Calculated properties

tetragonal copper mercury iodide, -1.2% biaxial strain in the (100) plane | GFN1-xTB (tight binding) | computed band gap 2.87 eV; vs expt.: Cu2HgI4 (I-42m): band gap = 1.96 eV (film, optical measurement)
Li2 O6 Ti1 W1 in #146, -2.4% uniaxial strain along [0001] | DFT-HSE06 | computed band gap 4.17 eV
diamond (carbon), -1.5% biaxial strain in the (001) plane | DFT-PBE | computed band gap 4.02 eV; vs expt.: C (diamond, Fd-3m): band gap = 5.47 eV (undoped)
Mo3TiS5Se3 in P3m1, on the lattice of Hf3TiS5Se3 | DFT (LDA) | computed band gap 0.00 eV
rutile NiF2 in P42/mnm | PBE0 | computed band gap 6.76 eV; vs expt.: band gap = 9.0 eV
spinel cadmium gallate in #227, -1% biaxial strain in the (001) plane | RPBE | computed band gap 1.95 eV; vs expt.: unstrained CdGa2O4 (Fd-3m): band gap = 3.5 eV (powder, diffuse reflectance)
As1 Ga4 P2 Sb1 in #160 | DFT-r2SCAN (remark: doubtful: the gap is so narrow that the bands may be crossed or inverted) | computed band gap 0.11 eV
vanadium phosphide in #225 | RPBE (remark: doubtful) | computed band gap 0.00 eV